When M'-LuTaO₄ (#13) (-1% [010] uniaxial strain) is calculated with DFT (PBEsol), the hole effective mass (harmonic mean over directions) is 1.807 m_e, the E_strain is 0.617 meV/atom and the applied uniaxial stress (σ > 0 for tension) is -1.418 GPa.

When SnTiS2Se2 (P3m1) is calculated with r2SCAN+rVV10, the lowest optical phonon frequency at Γ (imaginary shown as negative) is 25.43 cm-1.

When orthorhombic SnSi₂Ge₃ (#44) is calculated with HSE06 hybrid DFT, the theoretical bandgap energy is 0.82 eV.

We ran r2SCAN meta-GGA on orthorhombic Mn₅FeSn₂ (#38) (remark: doubtful: it includes the strain energy of another functional's geometry) and found that its formation energy from the elements is 0.15 eV/atom.

When tetragonal Mg₆ZnS₇ (#119) is calculated with MACE-MPA-0 (machine-learned potential), the mean atomic volume is 22.8 A^3/atom.

We ran r2SCAN meta-GGA on tetragonal SrAu₂O₄ (#88) and found that its mean atomic volume is 14.1 A^3/atom. In the lab, it shows a volume of 13.88 Å³/atom (diffraction).

We ran DFT-LDA on t-Te (external pressure of 6 GPa) (remark: without LO-TO splitting) and found that its highest optical phonon frequency at Γ is 130 cm-1. In experiments on Te (P3221) at ambient pressure, the highest zone-centre phonon is 141 cm⁻¹ (Raman at room temperature).

When HgZnSeTe (R3m) (-1% uniaxial strain along [0001]) is calculated with MACE-MPA-0 (machine-learned potential), the E_strain is 0.567 meV/atom and the applied uniaxial stress (σ > 0 for tension) is -0.595 GPa.